Computed values

r²SCAN gives ordered Na0.75Li0.25CaTlSn in P-43m (remark: doubtful: the gap is so narrow that the bands may be inverted) a hole effective mass (harmonic mean over directions) of 0.092 m0.
PBEsol+DMFT predicts that CoC4N2H4Cl2 in Cmmm has a maximum dynamically screened moment of a d shell in the paramagnetic state of 2.846 Bohr magnetons and a largest instantaneous d-shell moment m_inst of 2.880 Bohr magnetons.
HSE06 predicts that ordered Ba0.75Sr0.25PtTe in C2/m has a computed VBM–CBM gap of 0.00 eV.
r2SCAN+rVV10 predicts that the (0001) surface of Bi3Se3O in P63/m (15.1 Å film) has a WF of 3.50 eV.
PBEsol gives Pb8Se3S5 in P2/m a lowest photon energy hν with α ≥ 10 μm⁻¹ of 1.255 eV, an optical reflectivity at a wavelength of 589 nm of 53.02 %, an optical constant n at 589 nm of 5.653, an extinction coefficient k at 589 nm of 1.967, an optical constant n at 193 nm of 1.014 and an extinction coefficient k at 193 nm of 1.485.
PBEsol predicts that a (001)-oriented surface of NiSrO3 in Pnma (8.0 Å thick film) has a surface energy of 0.90 J m-2.
HISS predicts that NiPt5Fe4 in P4/mmm has a computed VBM–CBM gap of 0.00 eV.
PET-MAD-S 1.6 (machine-learned potential) gives LuFrS2 in P63/mmc a lowest zone-center optical phonon frequency (negative if imaginary) of 28.13 cm-1.
r²SCAN predicts that a (110)-oriented surface of MoTiGe4 in F222 (6.4 Å thick film) has a WF of 4.49 eV.
PBEsol gives NiBF5 in C2/c (remark: not the ground state) a largest local spin magnetic moment μ_spin of 1.692 Bohr magnetons.
optB88-vdW predicts that SnPt3S4Se4 in Cm (remark: doubtful: the gap is so narrow that the bands may be inverted) has a hole effective mass (harmonic mean over directions) of 0.441 m0.
r2SCAN+rVV10 predicts that the Zn(Ge) defect in Mn2Ge in P63/mmc (1 out of 12) has a density of states within about 0.4 eV of the Fermi energy of 0.591 states/eV per atom, a spin polarization near E_F of -23.40 %, a total spin moment per cell of 76.81 Bohr magnetons and a largest local spin magnetic moment μ_spin of 3.429 Bohr magnetons.
PBEsol+SOC gives L10 PtCo a density of states within about 0.4 eV of the Fermi energy of 1.235 states/eV per atom, a largest local spin magnetic moment μ_spin of 1.832 Bohr magnetons and a maximum absolute m_orb over all atomic sites of 0.096 Bohr magnetons. Experimentally, it has an ordered moment of 1.7 μB (for Co, on a powder).
LDA gives the neutral V(Te) defect (site 2 of 7) in ordered GeSb2S0.5Te3.5 in Cm (42-atom host supercell, chemical potentials taken from the elemental phases) (remark: doubtful: it includes the strain energy of another functional's geometry) an E_f of 1.74 eV.
HSE06 predicts that the neutral Mg(Zn) defect (site 1 of 2) in Zn4CdMgO6 in P3 (36-atom host supercell, chemical potentials taken from the elemental phases) (remark: doubtful: it includes the strain energy of another functional's geometry) has an E_f of -2.35 eV.
r²SCAN gives MnMgCs2F6 in P4/mmm (remark: doubtful) a m_e* of 3.93 m0.
rev-vdW-DF2 gives a (0001)-oriented surface of Ni3Mn in P63/mmc (8.1 Å thick film) (remark: doubtful: it includes the strain energy of another functional's geometry) a surface energy of 2.25 J m-2.
r²SCAN predicts that L21 GaNi2Ta has an atomic volume of 13.0 Å^3/atom. As measured, GaNi2Ta (Fm-3m) has a volume of 13.05 Å³/atom (diffraction).
PBEsol gives a (010)-oriented surface of CoAuK2O4 in Amm2 (8.8 Å thick film) a surface energy of 0.21 J m-2.
HSE06 predicts that the Sb(W) defect in wolframite WNiO4 (doped with 25% antimony) (remark: not the ground state) has a computed widest band gap in the vicinity of the Fermi level of 1.497 eV, a computed energy of the lowest unoccupied state relative to the highest occupied state of 0.811 eV, a total spin moment per cell of 7 Bohr magnetons and a largest local spin magnetic moment μ_spin of 1.725 Bohr magnetons. Experiment gives undoped WNiO4 (wolframite, P2/c) a band gap of 2.97 eV.
HSE06 predicts that CaBa2B2Se2S4 in P-1 has an energy of mixing ΔE_mix (reference states: Ba2CaB2S6 and Ba2CaB2Se6, both in space group C2/m) of 4.231 meV atom⁻¹.
r2SCAN+D3(BJ) predicts that the neutral V(Se) defect (site 3 of 5) in Sn3HfS3Se5 in P3m1 (36-atom host supercell, chemical potentials taken from the elemental phases) (remark: doubtful: it includes the strain energy of another functional's geometry) has an E_f of 1.51 eV.
r²SCAN predicts that the Mn(Zn) defect in ZnCu2GeTe4 in I-4 (1 out of 4) has a lattice parameter along the a axis of 6.038 angstrom, a cell parameter along the c axis of 12.01 angstrom, a mean dopant–neighbour distance over the 4 closest atoms of 2.695 angstrom and a relative change in mean atomic volume of 0.610 %.
HSE06 gives N substituting for S (site 2 of 3) in a sheet of HfPt2S3Se3 (1 in 9) (remark: doubtful: it includes the strain energy of another functional's geometry) a ΔE_sub of 3.38 eV.
HSE06 predicts that a (110)-oriented surface of double perovskite OsYBa2O6 (11.8 Å thick film) (remark: not the ground state; doubtful) has a computed VBM–CBM gap of 0.73 eV.
MACE-MPA-0 (machine-learned potential) gives a neutral Rh vacancy in EuRhAl4Si2 in P4/mmm (32-atom cell, from the pure elements) an E_f of 3.68 eV.
HLE17 gives a (110)-oriented surface of Al4Cu2Ti3 in C2/m (11.2 Å thick film) a WF of 4.46 eV.
PBEsol gives ordered LaAl0.25Ga0.75 in C2/m an aggregate compressional wave velocity V_P of 4.032 km s⁻¹, a shear sound speed (polycrystalline) of 2.324 km s⁻¹ and a θ_D from elastic constants of 264.6 K.
r2SCAN+rVV10+SOC gives Hg substituting for Ga in Zr2Pt2GaAl in P-6m2 (1 in 6) a density of states within about 0.4 eV of the Fermi energy of 0.600 states/eV per atom.
PBEsol gives ordered IrBiTe0.75S0.25 in R3 (remark: doubtful: the gap is so narrow that the bands may be crossed or inverted) a computed VBM–CBM gap of 0.05 eV.
r²SCAN gives Mn6Ta5Hf in Cmmm a density of states within about 0.4 eV of the Fermi energy of 0.482 states/eV per atom.
LDA gives a (10-10)-oriented surface of Al3AsSb2 in P63mc (7.3 Å thick film) an E_vac − E_CBM of 4.19 eV.